r2SCAN gives Sr<sub>2</sub>SnTe<sub>5</sub> in Cm, no. 8 a calculated band gap of 0.00 eV.
SCAN+rVV10 predicts that TaPtGe in Pnma, no. 62 has a DOS within ~0.4 eV of E<sub>F</sub> of 0.491 states/eV per atom.
BEEF-vdW predicts that BaZn2 in C2/c has a heat of formation of -0.26 eV atom⁻¹.
B1WC predicts that hexalithium uranate in R-3, no. 148 has a volume of 11.3 Å^3/atom. Experiment gives Li6UO6 (R-3m) a volume of 11.35 Å³/atom (diffraction).
r2SCAN predicts that PtCu<sub>3</sub> in Pm-3m, no. 221 (-3% uniaxial strain along [110]) (remark: doubtful) has an average Fermi velocity of 5.645 10⁵ m/s.
WC predicts that ScV<sub>2</sub> in P6/mmm, no. 191 (+1% biaxial strain in the (0001) plane) has a calculated band gap of 0.00 eV.
r2SCAN predicts that AgCd<sub>2</sub>GaS<sub>4</sub> in Pmn2<sub>1</sub>, no. 31 (-3.6% uniaxial strain along [001]) has a cell parameter a of 8.270 angstrom, a b of 7.016 angstrom, a c-axis length of 6.396 angstrom, a theoretical density of 4.749 g/cc, an average nearest-neighbour interatomic distance of 2.371 angstrom and a shortest bond length from Ag to its first coordination sphere of 2.551 angstrom. In the lab, AgCd2GaS4 (Pmn21) shows a = 8.139, b = 6.939, c = 6.601 Å (on the paper's own axes). In the lab, unstrained AgCd2GaS4 (orthorhombic, Pmn21) shows a density of 4.7557 g/cm³ (X-ray density).
LDA predicts that PtS in P42/mmc (-1.5% biaxial strain in the (001) plane) (remark: doubtful: the gap is so narrow that the bands may be inverted) has a m<sub>e</sub>* of 1.10 m₀.
PBEsol predicts that In<sub>3</sub>Ga<sub>4</sub>P<sub>6</sub>As in R3m, no. 160 (+3% biaxial strain in the (0001) plane, other dimensions held) has a m<sub>e</sub>* of 0.05 m₀.
CHGNet 0.3.0 (machine-learned potential) predicts that cubic cesium silver bismuth bromide (+2% biaxial strain in the (111) plane) has a volume of 38.2 Å^3/atom.
BEEF-vdW predicts that TiMnRhGe in F-43m, no. 216 has a bulk modulus B of 199 GPa.
HSE06 predicts that AgCuCdSiTe<sub>4</sub> in I-4, no. 82 (+1.6% biaxial strain in the (001) plane, other dimensions held) has a calculated minimum vertical band gap of 1.051 eV, an E(ε) − E(0) of 4.920 meV/atom and a mean in-plane normal stress in the tension-positive convention of 1.493 GPa.
PBEsol gives Ta<sub>2</sub>Nb<sub>2</sub>VC<sub>5</sub> in R3m, no. 160 a heat of formation of -0.61 eV atom⁻¹.
HSE06 predicts that μ-Nb<sub>6</sub>Fe<sub>7</sub> in R-3m, no. 166 has a DOS within ~0.4 eV of E<sub>F</sub> of 0.549 states/eV per atom, a spin polarisation of the electronic states near the Fermi level of 39.44 % and a largest local spin magnetic moment μ<sub>spin</sub> of 3.097 μB.
HSE06 predicts that TiIr<sub>2</sub> in Pnma, no. 62 has a bulk modulus B of 297 GPa.
HISS predicts that MgPd<sub>5</sub>Cu<sub>2</sub> in I4/mmm, no. 139 has a volume of 14.4 Å^3/atom.
PBEsol predicts that RbSrRhF<sub>6</sub> in F-43m, no. 216 has a lowest optical phonon frequency at Γ (imaginary shown as negative) of -108.0 cm^-1, a ⟨ε<sub>∞</sub>⟩ of 2.651, a direction-averaged n(0) of 1.628 and a refractive index difference n<sub>e</sub> − n<sub>o</sub> of 0.000.
HSE06 predicts that Nb<sub>2</sub>NiBi in P2<sub>1</sub>/m, no. 11 (+0.5% biaxial strain in the (010) plane) has a calculated band gap of 0.00 eV.
TM gives Zr<sub>6</sub>GaSi in P-6m2, no. 187 a heat of formation of -0.40 eV atom⁻¹.
BEEF-vdW gives CrRh<sub>2</sub>Te<sub>4</sub> in C2/m, no. 12 a DOS within ~0.2 eV of E<sub>F</sub> of 0.628 states/eV per atom, a spin polarisation of the electronic states near the Fermi level of 0.66 % and a largest local spin magnetic moment μ<sub>spin</sub> of 2.955 μB.
r2SCAN predicts that ZrRuMnAl in F-43m (+1.6% uniaxial strain along [001]) has a DOS within ~0.2 eV of E<sub>F</sub> of 0.776 states/eV per atom, an average Fermi velocity of 2.762 10⁵ m/s, a spin polarisation of the electronic states near the Fermi level of -32.80 % and a largest local spin magnetic moment μ<sub>spin</sub> of 3.410 μB.
r2SCAN predicts that ZrFePd<sub>2</sub> in I4/mmm, no. 139 has a theoretical density of 9.477 g/cc, an average nearest-neighbour interatomic distance of 2.814 angstrom, a cell parameter a of 3.982 angstrom, a c-axis length of 7.955 angstrom and an average of the 12 shortest interatomic distances from the Zr site of 2.815 angstrom.
HSE06 predicts that BeSn<sub>2</sub>HgSe<sub>4</sub> in P2/m, no. 10 (remark: doubtful: it includes the strain energy of another functional's geometry) has a heat of formation of -0.21 eV atom⁻¹.
WC gives Co2NiSn in P4/mmm (on the lattice of Pd2NiSn) a magnetization M of 0.58 μ_B/atom.